Calculations on cristobalite-type GeO<sub>2</sub> (No. 92) (uniaxially strained by -1.6% along [110]) with B3PW91 yield a calculated VBM–CBM gap of 5.58 eV. Experimentally, unstrained GeO2 (rutile, P42/mnm) has a band gap of 4.6 eV (single crystal, spectroscopic ellipsometry).
With HSE06+D3(BJ), we obtain for C<sub>7</sub>H<sub>10</sub>O<sub>5</sub> (No. 4) (under 2 GPa pressure) a calculated VBM–CBM gap of 6.17 eV.
With HISS, we obtain for Ni7AuAl4 (Pm) a calculated VBM–CBM gap of 0.00 eV.
With HSE06@PBE, we obtain for Ba2MgB2O6 (R-3m) a calculated VBM–CBM gap of 6.66 eV.
Calculations on Mn<sub>4</sub>P<sub>2</sub>O<sub>9</sub> (No. 62) with r2SCAN+rVV10 yield a calculated VBM–CBM gap of 1.52 eV.
With HSE06+D3, we obtain for YLuCl2Br4 (C2) (+0.75% biaxial strain in the (001) plane) a calculated VBM–CBM gap of 5.45 eV.
Calculations on Nb<sub>10</sub>Mo (No. 12) (under 6 GPa pressure) with HSE yield a calculated VBM–CBM gap of 0.00 eV.
With mBEEF, we obtain for Cd<sub>2</sub>SiTe<sub>4</sub> (No. 121) a calculated VBM–CBM gap of 1.82 eV.
Calculations on Mo<sub>3</sub>Se<sub>3</sub>S<sub>2</sub>Te (No. 8) with TASK yield a calculated VBM–CBM gap of 0.95 eV.
Calculations on NbMo<sub>2</sub>S<sub>3</sub>Se<sub>3</sub> (No. 156) (uniaxially strained by -0.5% along [1-100]) with HSE06+D3(BJ) yield a calculated VBM–CBM gap of 0.00 eV.
With HSE, we obtain for CoCu3 (Cmmm) (on the lattice of CoPt3) a calculated VBM–CBM gap of 0.00 eV.
Calculations on C<sub>2</sub>H<sub>10</sub>N<sub>2</sub>O<sub>5</sub> (No. 18) (under 8 GPa pressure) with HSE06+D3(BJ) yield a calculated VBM–CBM gap of 4.90 eV.
With mBEEF, we obtain for UTcC<sub>2</sub> (No. 62) a calculated VBM–CBM gap of 0.00 eV.
With GW (G0W0 from r2SCAN), we obtain for Sn<sub>3</sub>Ge<sub>3</sub>Se<sub>5</sub>Te (No. 99) (+0.8% equibiaxial strain in (001)) a calculated VBM–CBM gap of 0.42 eV.
With DD-r2SCANH, we obtain for C<sub>4</sub>H<sub>10</sub>Se (No. 1) a calculated VBM–CBM gap of 6.43 eV.
Calculations on HfTa2Rh3Zn6 (Cmm2) with HSE yield a calculated VBM–CBM gap of 0.00 eV.